DFT results

formula  space group  case  functional  volume [Å³/atom]  measured
Ag1 Cu2 P1 S4  Pmn21, No. 31  -  DFT-r2SCAN  18  -
Cu3 La4 Pd1  Pmm2, No. 25  -  DFT-PBEsol  24  -
Mg2HgF6  P42/mnm  -  DFT-r2SCAN  13  -
Al2 B1 Fe5  I4/mcm, No. 140  -  DFT-r2SCAN  11  -
Cu3 Ti2  I4/mmm, No. 139  -  DFT-r2SCAN  14  volume = 13.77 Å³/atom (diffraction)
Ca3 Li4 N6 Si2  C2/m, No. 12  -  DFT-r2SCAN  11  -
Hg2CdSe3  Imm2  -  r2SCAN+rVV10  29  -
CaNi2Cu3  P6/mmm  -  DFT-r2SCAN  14  -
Hf1 O6 Si2  C2/c, No. 15  -  DFT-PBEsol  13  -
Mn3 Nb2 Ni1  P63/mmc, No. 194  -  DFT-r2SCAN  14  -
NaAuBi  F-43m  -  DFT-r2SCAN  26  -
Ga1 Hf5 Sn3  P63/mcm, No. 193  -  r2SCAN+rVV10  20  -
Ga1 Ge1 P1 Sr2  P21/m, No. 11  -  r2SCANh  28  -
Ca1 Ir2 Zr2  I4/mmm, No. 139  -  DFT-r2SCAN  22  -
YNiSi  P4/nmm  -  DFT-r2SCAN  18  -
In1 S6 Sc3  R3, No. 146  -  DFT-r2SCAN  21  -
Hf1 Pt6 Y1  P4/mmm, No. 123  -  DFT-r2SCAN  17  -
Ho3N2  R-3m  no spin  DFT-r2SCAN  18  -
Ag1 Al1 Se4 Si1  I-4, No. 82  -  r2SCAN+rVV10  25  -
TmTe5  Cmcm  -  vdW-DF-cx  34  -
Hf2 N1 O1  P-3m1, No. 164  -  optB86b-vdW  12  -
antiperovskite Mn4N  Pm-3m, No. 221  -  DFT-r2SCAN  13  volume = 11.57 Å³/atom (diffraction)
Al4 Bi2 O9  Pbam, No. 55  -  DFT-r2SCAN  12  volume = 11.91 Å³/atom (diffraction)
Ca3 O7 Ru2  Cmc21, No. 36  -  DFT-r2SCAN  12  -
YSb3Te6  P21/m  -  r2SCAN+rVV10  33  -
Mg1 Mn6 Sn6  P6/mmm, No. 191  -  DFT-r2SCAN  19  -
β-Ta2N  -  -  DFT-r2SCAN  13  -
Be2 Pt1 Ru1  Fm-3m, No. 225  -  r2SCAN+rVV10  11  -
MnTi2S6  P-3m1  -  r2SCAN+rVV10  19  -
Co2 Ge2 La1  I4/mmm, No. 139  -  DFT-r2SCAN  17  -
Ba1 Ru4 Sn6  I-42m, No. 121  -  r2SCAN+rVV10  22  -
YCoGa2  Cmcm  -  DFT-r2SCAN  17  -